Calculated properties

strontium peroxide (SrO2) [P42/mnm, tetragonal] by DFT-LDA -> calculated E_gap 3.53 eV
arsenic triselenide (As2Se3) [R-3m, rhombohedral] by r2SCAN+D3(BJ) -> calculated E_gap 0.57 eV; vs measured: As2Se3 (amorphous): optical gap 1.8 eV (300 K, optical absorption)
SnHfO4 [P21/m, monoclinic] by MVS -> calculated E_gap 3.77 eV
Pt3BaSi2 [P6/mmm, hexagonal] by OFR2 -> calculated E_gap 0.00 eV
LaGeAl [P63/mmc, hexagonal] by r2SCAN meta-GGA -> calculated E_gap 0.00 eV; vs measured: LaGeAl (I41md): band gap 0 eV (a metal, no gap)
SnGeSTe [R3m, rhombohedral], biaxially strained by +2.4% in the (0001) plane, cell otherwise fixed by mTASK -> calculated E_gap 0.67 eV
IrY2Si [Amm2, orthorhombic], +2% [001] uniaxial strain by HSE06 hybrid DFT -> calculated E_gap 0.00 eV
PtLiAgSb [F-43m], on the lattice of PtPdAgSb by HISS+SOC -> calculated E_gap 0.00 eV
Zr3SnCGe3 [P3m1, trigonal] by HISS+SOC -> calculated E_gap 0.00 eV
B3 beryllium selenide by WC -> calculated E_gap 2.51 eV; vs measured: band gap 4.3 eV (adamantine, 300 K)
GaRhRuHf [F-43m, cubic] by HISS -> calculated E_gap 0.00 eV
monoclinic Y2O3 [C2/m], +2.25% shear strain between [100] and [010] by HSE06 hybrid DFT -> calculated E_gap 5.59 eV; vs measured: unstrained Y2O3 (cubic, Ia-3): band gap 5.6 eV
InAlN2 [P-4m2, tetragonal], +2% [100] uniaxial strain by HSE06 hybrid DFT -> calculated E_gap 2.17 eV; vs measured: Al0.5In0.5N (alloy, wurtzite, P63mc): optical gap 2.56 eV (film, sputtered on sapphire, degenerate n-type 10^20-10^21 cm-3, Burstein-Moss shifted)
Ga2CO [P-4m2, tetragonal], using the Al2CO cell parameters by HSE06 hybrid DFT -> calculated E_gap 2.00 eV
AlGaInYN4 [Pm, monoclinic] by HSE06 hybrid DFT -> calculated E_gap 2.28 eV
CoZr2Si2 [C2/m, monoclinic], -1% [100] uniaxial strain by DFT (PBEsol) -> calculated E_gap 0.00 eV